Simulation summary

* LaSc5Al4 in P4/mmm, Y at the La position, 1 in 4: optB88-vdW (remark: doubtful: it includes the strain energy of another functional's geometry) substitution energy -0.06 eV
* Ni2Sn3, film, in (0001) orientation,, about 12 Å thick, with In for the outermost Sn: DFT-PBEsol mean distance to the nearest neighbour 2.536 Å, height between the outermost atoms 10.54 Å, distance from a replaced site to the nearest atom of the rest of the film 2.602 Å
* Ba2Au in I41/amd, Ni substituting for Au, 1 in 8: DFT-PBEsol substitution energy 1.60 eV
* ErMn2Ge2 in I4/mmm: DFT-PBEsol net moment 1.30 μB per atom
* InGeTe in R-3m, Sn at the In position, 1 in 8: r²SCAN+D3(BJ) substitution energy 1.07 eV
* TiMo2RuN4 in P-3m1, (11-20) slab, 7.1 Å film: DFT-r2SCAN surface energy 2.24 J/m²
* SrCaI4 in P2/m, sheet, 2 layers: vdW-DF3-opt2 electron affinity 3.05 eV
* TiNb2Co8Al in Fmm2: SevenNet-0 (machine-learned potential) shear modulus (Hill average) 53.62 GPa, Young's modulus (Hill average) 147.0 GPa, highest zone-centre vibration of the computed cell 319.9 cm⁻¹, energy of mixing from Ti3Co8Al and Nb3Co8Al in the Pmmm structure 3.875 meV/atom, Poisson's ratio (Hill average) 0.371, longitudinal speed of sound in a polycrystal 5.638 km/s
* MnNiSn4 in I422: MACE-MPA-0 (machine-learned potential) volume 20.0 Å³ per atom
* Ti2V2CN3 in R-3m, (11-20) surface, 7.4 Å film: DFT-r2SCAN surface energy 2.76 J/m²
* Ca2Zn3Ga4Sn in P-4m2: r²SCAN+SOC density of states within about 0.4 eV of the Fermi level 0.231 states/eV per atom
* Sc2SSe2 in Immm, As substituting for Se, 6.25% As: DFT-HSE06 calculated widest gap near the Fermi level 0.737 eV
* LaPtGeSi in P21/m: HISS density of states within about 0.4 eV of the Fermi level 0.283 states/eV per atom
* MgCuSb in Pnma, Pd at the Cu position, 1 in 8: SCAN+rVV10 density of states within about 0.4 eV of the Fermi level 0.169 states/eV per atom
* Sn2Ge8Se5STe4 in Amm2: DFT-r2SCAN energy of formation -0.13 eV per atom
* NbVC in Pnma, (100) slab, 15.7 Å film: vdW-DF3-opt2 density of states within about 0.2 eV of the Fermi level 0.655 states/eV per atom
* ScCuSe2 in P3m1, (11-20) slab, 15.5 Å film: DFT-HSE06 mean distance to the nearest neighbour 2.461 Å, distance between the film's outermost nuclei 14.05 Å, shortest distance between two atoms 2.373 Å
* HgZn2S2Se in R3m, (11-20) slab, 5.9 Å film: DFT (LDA) electron affinity 4.14 eV
* TaRuPd2 in P4/mmm, Fe substituting for Ru, 1 in 8: DFT-HSE06 (remark: doubtful: it includes the strain energy of another functional's geometry) substitution energy -0.19 eV
* SrFeO2Cl in C2/m, (110) slab, 10.8 Å film: DFT (LDA) (remark: not the ground state) work function 4.04 eV
* Ni2B in I4/mcm: HSE12 density of states within about 0.4 eV of the Fermi level 0.327 states/eV per atom
* Ta2AlO6 in P42/mnm, (100) slab, 4.6 Å film: DFT-PBEsol work function 3.98 eV
* α-NaVO3 in C2/c, (001) slab, 11.1 Å film: DFT-HSE06 calculated smallest direct gap 4.751 eV [measured: bulk NaVO3 (C2/c): band gap 3.1 eV (powder, 295 K, diffuse reflectance)]
* Cs3Li2Br5 in Cm, I substituting for Br (3-fold site), 1 in 15: evGW0@PBEsol calculated widest gap near the Fermi level 6.143 eV, calculated gap between filled and empty levels 6.143 eV